DFT results

Compound, Symmetry, Method, Average volume per atom [Å³/atom], experiment
CsMgAs, P63/mmc, r2SCAN+rVV10, 34.1, -
Mn3Si2B3O12, Ia-3d, r2SCAN+U, 8.1, -
Hg2CmF7, Aem2, DFT (r2SCAN), 13.8, -
Ba3AgZnP3, P21/m, r2SCAN+rVV10, 27.9, -
NaTiO(AsO4), Cmme, DFT (r2SCAN), 14.1, -
NaFeAsO4, P1, r2SCAN+U, 14.0, -
Gd2RuC2Br, Amm2, r2SCAN+rVV10, 19.1, -
CsTaTeO6, Imma, DFT (r2SCAN), 15.3, -
Lu3PS3, Pm-3m, DFT (r2SCAN), 22.5, -
LaMo4B4, P42/n, DFT (r2SCAN), 13.8, -
Na4AuTeO6, C2/m, DFT (r2SCAN), 12.6, -
BaCo2Se4, I4/m, r2SCAN+rVV10, 23.7, -
TaOF3, Cmcm, r2SCAN+rVV10, 12.8, -
Li7NbN4, I-42m, DFT (r2SCAN), 9.8, Li7NbN4 (Pa-3): volume 9.89 Å³/atom (diffraction)
Pd7Pb, P4/mmm, DFT-PBE, 16.3, -
Rb2MoSe4, Pnma, r2SCAN+rVV10, 32.6, -